Simulation summary

Task: estimate the PET-OMat-S+D3(BJ) (machine-learned potential) result for tetragonal AgAlSe$_2$ (silver aluminum diselenide) (#115).
Answer: bulk modulus K 60 GPa

Q: What does LDA give for rhombohedral RbZn$_4$P$_3$ (#166)?
A: The computed largest gap near E$_F$ is 0.314 eV and the computed HOMO-LUMO energy gap ΔE$_{HL}$ is 0.314 eV.

Q: What does r²SCAN give for a Na atom occupying a Zr lattice site in tetragonal ZrAgZn$_2$ (#123) (1-in-8 replacement) (remark: doubtful: the average over energy may be far from the value at the Fermi level itself, and can even change the other way)?
A: The density of states N(E) averaged over approximately E$_F$ ± 0.4 eV is 0.487 states/eV per atom.

In experiments on VIr3 (Pm-3m), the volume is 13.85 Å³/atom (diffraction).
Q: What does GGA-PBEsol give for L12 VIr$_3$?
A: The volume per atom is 13.7 Å³ per atom.

Task: estimate the HSE result for a neutral Te-on-Sc antisite (9-fold site) in Sc5Si2Te (Fmmm) (32-atom cell).
Answer: density of states N(E) averaged over approximately E$_F$ ± 0.4 eV 0.773 states/eV per atom

Q: What does PET-OMat-S (machine-learned potential) give for a Pt atom occupying a Ta lattice site in cubic potassium tantalum oxide (1-in-7 replacement)?
A: The substitution energy is 9.66 eV.

Task: estimate the HSE result for tetragonal Tl$_2$MnBr$_4$Cl$_2$ (#139).
Answer: net magnetic moment μ 0.33 μ_B/atom

Q: What does r²SCAN+D3(BJ) give for an I atom occupying a Se lattice site (site 2 of 8) in trigonal Pt$_5$Se$_8$Te$_2$ (#156) (1-in-32 replacement)?
A: The lattice parameter a is 3.808 Å, the length of lattice vector c is 25.90 Å, the ⟨d⟩ from the doped site to its 3 NNs is 2.731 Å and the relative change in volume per atom is 1.363 %.

Q: What does HSE give for an As atom occupying a Si lattice site (site 3 of 5) in tetragonal W$_3$Mo$_2$Si$_{10}$ (#139) (10% As doping)?
A: The density of states N(E) averaged over approximately E$_F$ ± 0.4 eV is 0.136 states/eV per atom.

Task: estimate the r²SCAN result for a thin film exposing the (101) face of Ti$_3$TaMn$_2$ (slab thickness of about 11 Å, indexed in the ordered cell, Mn atoms nearest the surface replaced with Cr).
Answer: net magnetic moment μ 0.20 μ_B/atom

Q: What does r²SCAN give for orthorhombic TaTi$_3$Ru$_4$Ni$_4$Pt$_4$ (#71)?
A: The crystallographic density D$_x$ is 13.25 g/cm³, the mean NN distance is 2.619 Å, the lattice parameter a is 7.286 Å, the cell parameter along the b axis is 7.563 Å, the length of lattice vector c is 7.934 Å and the mean interatomic distance between tantalum and its 12 nearest neighbouring atoms is 2.694 Å.

Q: What does GGA-PBEsol give for tetragonal Cs$_2$Rb$_2$OAt$_2$ (#139)?
A: The E$_{form}$ is -1.34 eV per atom.